SrLaAgAu (Amm2) | r2SCAN meta-GGA | volume per atom 29.0 Å³/atom
TaIr4Al3 (P4/mmm) | r2SCAN meta-GGA | volume per atom 14.0 Å³/atom
ScIrPtZn (#47) | r2SCAN meta-GGA | volume per atom 15.2 Å³/atom
Sc6NiRu5 (Immm) | r2SCAN meta-GGA | volume per atom 16.2 Å³/atom
Cs3IBr (#11) | r2SCAN+rVV10 | volume per atom 63.0 Å³/atom
C6H2N6O2 (#14) | r2SCAN+rVV10 | volume per atom 10.1 Å³/atom [measured: volume 10.51 Å³/atom (100 K, diffraction)]
MnCrVS4 (#8) | r2SCAN meta-GGA | volume per atom 17.0 Å³/atom
C5H9Al3FN2O12P3 (#2) | r2SCAN+rVV10 | volume per atom 10.6 Å³/atom [measured: volume 10.82 Å³/atom (150 K, diffraction)]